{"formula": "TlTa2Se4", "sg": "P3m1", "xc": "vdW-DF-cx", "cell volume per atom [A^3/atom]": 22.8}
{"formula": "CaBi₂", "sg": "Cmcm", "xc": "r2SCAN meta-GGA", "calculated band gap [eV]": 0.00, "lab value": "band gap = 0 eV (a metal, no gap)"}
{"formula": "MnGaN2", "sg": "Pna21", "xc": "r2SCAN meta-GGA", "ΔH_f [eV atom⁻¹]": -0.42}
{"formula": "NbReO₄Cl₄", "sg": "C2", "xc": "r2SCAN+rVV10", "ΔH_f [eV atom⁻¹]": -1.70}
{"formula": "CrMoF₆", "sg": "R-3", "xc": "DFT (PBE)", "calculated band gap [eV]": 0.67}
{"formula": "Cs₂NaGaBr₆", "sg": "Fm-3m", "xc": "r2SCAN+rVV10", "density [g/cm³]": 4.38, "E_hull (compound itself excluded from the hull) [meV/atom]": 39, "cohesion energy [eV atom⁻¹]": 3.04}
{"formula": "lithium aluminum disulfide", "sg": "Pna2₁", "xc": "r2SCAN+rVV10", "wavenumber of the strongest IR band [cm^-1]": 449, "maximum IR mode intensity [km/mol per formula unit]": 385, "total IR intensity per unit volume [km/mol per Å³]": 22.57, "IR intensity ratio I_max/ΣI [%]": 22, "highest Γ-point phonon frequency without LO–TO splitting [cm^-1]": 477}
{"formula": "CoFeF₆", "sg": "P4₂nm", "xc": "r2SCAN+U", "density [g/cm³]": 3.85}
{"formula": "La₂PdSe₄", "sg": "P4/mmm", "xc": "r2SCAN+rVV10", "cell volume per atom [A^3/atom]": 26.7}
{"formula": "Ti₂OTe₂", "sg": "I4/mmm", "xc": "r2SCAN meta-GGA", "max. atomic moment [Bohr magnetons]": 0.49, "magnetization [T]": 0.00, "energy advantage of parallel spin alignment over the best alternative arrangement [meV per magnetic atom]": -24}
{"formula": "RbMnN2", "sg": "Fd-3m", "xc": "r2SCAN meta-GGA", "ΔH_f [eV atom⁻¹]": -0.34}
{"formula": "Ba₃Ta₂O₈", "sg": "R-3m", "xc": "an optimally tuned hybrid (PBE-based)", "SR exact-exchange weight from optimal tuning [%]": 26.2, "WF spread Ω for the orbital used to tune the hybrid [Å²]": 1.19}